TiVSi₂ (R3̄m) was studied in PET-MAD-S 1.6 (machine-learned potential), where its bulk modulus equals 127 GPa.

Within SevenNet-0 (machine-learned potential), lanthanum vanadite (Pnma) (-1% (001) biaxial strain) is found to have an average volume per atom of 13 Å³/atom. When unstrained LaVO3 (Pnma) is measured, the volume is 12.08 Å³/atom (diffraction).